First-principles data

NbMoIr6 in P-6m2 was studied in r2SCAN, where its formation energy equals -0.53 eV per atom.

Within rVV10, Ge2InSbTe5 in No. 156 (+1.6% uniaxial deformation along [1-100]) is found to have a volume of 31.7 Å³ per atom.

Measurements on unstrained BN (hexagonal, AA' stacking, P63/mmc) find a highest zone-centre phonon of 1366 cm⁻¹ (Raman spectroscopy). Within rev-vdW-DF2, BN in No. 187 (+3% biaxial strain in (0001), no Poisson relaxation) (remark: without LO-TO splitting) is found to have a highest zone-center phonon frequency of 1187 cm⁻¹.

Within PBE, TaV2MoCN3 in No. 156 ((0001) in-plane biaxial strain of -1.2%) is found to have a lattice constant a of 2.815 Å, a lattice constant c of 11.15 Å, a density of 9.398 g/cm³, a mean distance to the nearest neighbour of 2.107 Å, a shortest distance from Mo to its first shell of neighbours of 2.160 Å and a longest distance from Mo to its first shell of neighbours of 2.192 Å.

Within rigid-ion Morse (force field), ordered Sn0.5Si0.5O2 in No. 65 ((001) in-plane biaxial strain of +2.4%) is found to have a lowest optical phonon at the zone centre (negative if imaginary) of -199.4 cm⁻¹.

NaCaAsO4 in No. 62 (lattice fixed to that of NaMnAsO4) was studied in PBE, where its mean distance to the nearest neighbour equals 1.861 Å and its mean distance from the Ca site to its 6 nearest neighbours equals 2.305 Å.

Al3PAs2 in No. 44 (+2% uniaxial deformation along [010]) was studied in r2SCAN, where its lowest optical phonon at the zone centre (negative if imaginary) equals 105.2 cm⁻¹, its mean electronic relative permittivity equals 7.954 and its long-wavelength refractive index (mean over directions) equals 2.820.

AuCu3-type YIn3 was studied in PET-OMAD-S (machine-learned potential), where its bulk modulus equals 60 GPa.